DFT results

Cd₃MgSe₄Te₂Zn₂ [No. 8] | DFT-HSE06 | volume: 28.6 Å³/atom
Re2VSe5Te [Cm] | r2SCAN+D3(BJ) | volume: 21.1 Å³/atom
AuCu₂In₄ [No. 12] | PET-MAD-S 1.6 (machine-learned potential) | volume: 20.7 Å³/atom
Ba₂Cd₂O₁₆SSe₃ [No. 1] | DFT-r2SCAN | volume: 14.4 Å³/atom
Cl₂CuFRb [No. 140] | DFT-r2SCAN | volume: 21.6 Å³/atom
spodumene (AlLiO₆Si₂) | DFT-r2SCAN | volume: 9.7 Å³/atom; vs expt.: volume = 9.72 Å³/atom (diffraction)
CdGeK₂SSe₃ [No. 8] | DFT-HSE06 | volume: 27.7 Å³/atom
ordered Y₂GaSn₀.₅Ge₁.₅ [No. 8] | DFT-PBEsol | volume: 21.8 Å³/atom